[DFT-r2SCAN] Al2 Fr2 O7 Sb2 (P3̄m1, trigonal): electron band mass = 0.82 mₑ
[r2SCAN shifted to the HSE06 gap] matlockite-type SrBrF (P4/nmm): ordinary refractive index at 589 nm = 1.79, real part of the refractive index for E ∥ c at 589 nm = 1.76 [observed: refractive index = 1.728 (powder, at 589 nm, in the basal plane, grain immersion in white light), refractive index = 1.711 (powder, at 589 nm, along c, grain immersion in white light)]